{"compound": "CuAu6In2", "space_group": "C2/m", "method": "r2SCAN", "D(E) averaged from about 0.2 eV below to about 0.2 eV above EF [states/eV per atom]": 0.283}
{"compound": "A15 Mo3Al", "space_group": "Pm-3n, no. 223", "system": "under uniaxial strain of +2% in the [111] direction, other dimensions fixed", "method": "PBEsol", "D(E) averaged from about 0.2 eV below to about 0.2 eV above EF [states/eV per atom]": 0.457, "E_strain [meV atom⁻¹]": 6.609, "axial stress under uniaxial loading (tensile positive) [GPa]": 7.286}
{"compound": "TaPt2Ni", "space_group": "Pmmn, no. 59", "method": "r2SCAN-L", "D(E) averaged from about 0.2 eV below to about 0.2 eV above EF [states/eV per atom]": 0.532}
{"compound": "NbAl5", "space_group": "R32, no. 155", "method": "r2SCAN", "D(E) averaged from about 0.2 eV below to about 0.2 eV above EF [states/eV per atom]": 0.226}
{"compound": "NbNi3", "space_group": "P63/mmc, no. 194", "method": "PBEsol", "D(E) averaged from about 0.2 eV below to about 0.2 eV above EF [states/eV per atom]": 0.555, "total energy with respect to the I4/mmm structure [meV atom⁻¹]": 7.69}
{"compound": "Cu2Sb-type MnAlGe", "space_group": "P4/nmm", "system": "-0.5% uniaxial strain along [100]", "method": "r2SCAN", "D(E) averaged from about 0.2 eV below to about 0.2 eV above EF [states/eV per atom]": 0.326, "spin polarization ratio near the Fermi energy [%]": 46.47, "largest single-site spin moment (m_max) [μ_B]": 2.582, "experiment": "unstrained MnAlGe (P4/nmm): ordered moment = 1.4 μB (powder, for Mn, neutron diffraction)"}
{"compound": "Co2NbGe2", "space_group": "I4/mmm", "method": "rev-vdW-DF2", "D(E) averaged from about 0.2 eV below to about 0.2 eV above EF [states/eV per atom]": 0.635}
{"compound": "PdV2S2Se4", "space_group": "C2/m, no. 12", "method": "vdW-DF3-opt1", "D(E) averaged from about 0.2 eV below to about 0.2 eV above EF [states/eV per atom]": 0.281}
{"compound": "Ga3PAs2", "space_group": "P-3m1, no. 164", "system": "fixed In3PAs2 cell", "method": "r2SCAN+D3(BJ)", "D(E) averaged from about 0.2 eV below to about 0.2 eV above EF [states/eV per atom]": 0.600}
{"compound": "HfZr2N2", "space_group": "Immm, no. 71", "method": "r2SCAN+SOC", "D(E) averaged from about 0.2 eV below to about 0.2 eV above EF [states/eV per atom]": 0.449}
{"compound": "MnZnCd2In3", "space_group": "C2/m, no. 12", "method": "PBEsol", "remark": "doubtful", "D(E) averaged from about 0.2 eV below to about 0.2 eV above EF [states/eV per atom]": 0.429}
{"compound": "EuRh2", "space_group": "Fd-3m", "system": "-3.6% biaxial strain in the (001) plane, other dimensions held", "method": "PBEsol+U", "D(E) averaged from about 0.2 eV below to about 0.2 eV above EF [states/eV per atom]": 1.288, "spin polarization ratio near the Fermi energy [%]": 46.26, "largest single-site spin moment (m_max) [μ_B]": 6.682}
{"compound": "Pd4GeSi", "space_group": "P4/mmm", "method": "SCAN", "D(E) averaged from about 0.2 eV below to about 0.2 eV above EF [states/eV per atom]": 0.295}
{"compound": "Np", "space_group": "P4/nmm, no. 129", "method": "AM05", "D(E) averaged from about 0.2 eV below to about 0.2 eV above EF [states/eV per atom]": 2.141}
{"compound": "MoRu3Ni2", "space_group": "Amm2, no. 38", "system": "+2% [100] uniaxial strain", "method": "LDA", "D(E) averaged from about 0.2 eV below to about 0.2 eV above EF [states/eV per atom]": 1.073}
{"compound": "LaCoH5", "space_group": "Immm, no. 71", "method": "LDA", "D(E) averaged from about 0.2 eV below to about 0.2 eV above EF [states/eV per atom]": 0.103}